With HSE06+D3, we obtain for monoclinic BiS2 (#12) a calculated band gap of 1.62 eV. Experiment gives it a band gap of 1.1 eV (monoclinic high-pressure phase, powder, UV-Vis-NIR spectroscopy).

With DD-RSH-CAM with spin-orbit coupling, we obtain for Cu2ZnSiTe4 (I-4) a calculated energy by which the lowest direct gap exceeds the band gap with the DD-RSH-CAM functional of 0.24 eV.

With DFT-r2SCAN, we obtain for a (001) slab of triclinic SrSiO3 (#2) a surface energy per unit area of 0.46 J m⁻².

Calculations on triclinic W2CuSmO8 (#2) with DFT-r2SCAN yield an enthalpy of formation of -2.46 eV atom⁻¹.

Calculations on the (001) surface of Sc3Ag4Al4 (Immm) with DFT-r2SCAN yield an E_vac − EF of 3.53 eV.

Calculations on tetragonal In15Cd8PdGe8As32 (#82) with r2SCAN+rVV10 yield a calculated band gap of 0.00 eV.

Calculations on interstitial H in orthorhombic Hg2Ag5Mg (#55) with BEEF-vdW (remark: in a cell of 32 atoms) yield a binding energy Eb of one inserted H atom of -0.79 eV and a change in cell volume induced by one extra hydrogen atom of 4.9 Å3.

With r2SCAN0, we obtain for orthorhombic Hg7MgRb16F32 (#47) a ρ of 5.13 g/cm3 and a decomposition energy ΔEd (compound minus competing phases) of 8 meV per atom.

Calculations on tetragonal VMg4O5 (#87) with r2SCAN+rVV10 yield a largest site-resolved magnetic moment of 2.16 μ_B, a saturation magnetization of 0.00 T and an energy of the lowest non-ferromagnetic order relative to the ferromagnetic state of -55 meV per magnetic atom.

Calculations on cubic Zn4OS3 (#215) with DFT-r2SCAN yield a ρ of 4.47 g/cm3, a decomposition energy ΔEd (compound minus competing phases) of 79 meV per atom and a cohesive energy per atom of 3.27 eV atom⁻¹.

With DFT-HSE06, we obtain for monoclinic MoK2O4 (#12) an enthalpy of formation of -2.12 eV atom⁻¹. Measurements on it find a formation enthalpy of -1498.7 kJ/mol, or -2.219 eV/atom (298 K).

Calculations on interstitial F in cubic Y3LaO6 (#206) with the study of a defect (r2SCAN, against HSE06's band edges, with one trapped carrier's self-interaction removed) yield a ΔEf of the defect at midgap under optimal growth conditions for its formation of -0.13 eV and a formation energy of the interstitial with the Fermi level at midgap, referenced to the pure element of -3.95 eV.

Calculations on orthorhombic Ti3O3N2 (#63) with r2SCAN+rVV10 yield a ρ of 4.02 g/cm3, a decomposition energy ΔEd (compound minus competing phases) of 26 meV per atom and a cohesive energy per atom of 6.76 eV atom⁻¹.

Calculations on orthorhombic Sc2LaO4 (#63) with r2SCAN+rVV10 yield an enthalpy of formation of -3.66 eV atom⁻¹.

With DFT-r2SCAN, we obtain for a (211) slab of tetragonal CoNb4Si (#124) a r2SCAN-calculated fluorine adsorption energy ΔE_F of -2.212 eV.

Calculations on orthorhombic Ga48Os16O (#69) (NM calculation) with DFT-r2SCAN yield a mean atomic volume of 17.6 Å³/atom.